Formula	Space group	System	experimental value	Theory	Remark	Result
LuAuGe	P63mc	+2% uniaxial strain along [1-100], other dimensions held	-	optB88-vdW	-	density of states within about 0.2 eV of the Fermi level 0.178 states/eV per atom
tetragonal AlNbO4	I4_1md, #109	strained +0.75% in shear between [001] and [100]	-	HSE12s	-	lowest optical phonon at the zone centre (negative if imaginary) 96.54 cm⁻¹
Sc2NS	P63/mmc	-	-	r2SCAN-L	-	density of states within about 0.2 eV of the Fermi level 0.414 states/eV per atom
HfTi2Te6	P-31m	-2% biaxial strain in the (0001) plane	-	HSE06+D3(BJ)	-	calculated band gap 0.00 eV
rhombohedral ordered Mg0.2Cd0.6Hg0.2S	R3m, #160	-	-	r2SCAN	-	energy of formation -0.87 eV/atom
cubic AgNi	Pm-3m, #221	-	-	HSE06	-	bulk modulus 196 GPa
cubic TlRbSe	F-43m, #216	-	-	r2SCAN	-	hole mass (harmonic mean over directions) 1.047 m_e
IrGe	P63/mmc	-	IrGe (Pnma): volume = 15.37 Å³/atom (diffraction)	r2SCAN	-	volume 16.2 Å³/atom
tetragonal TiCrN	P4/nmm, #129	-	-	vdW-DF3-opt2	-	volume 10.3 Å³/atom
CaPtPb2O6	Cmmm	+3% uniaxial strain along [100]	-	HSE06	-	lowest optical phonon at the zone centre (negative if imaginary) 62.26 cm⁻¹
MoPAs	Cmc21	-2.25% biaxial strain in the (001) plane, other dimensions held	-	HSE06	-	calculated band gap 0.00 eV
MgZn4Se2Te3	R3m	-	-	PBEsol	without LO-TO splitting	top optical phonon 301 cm-1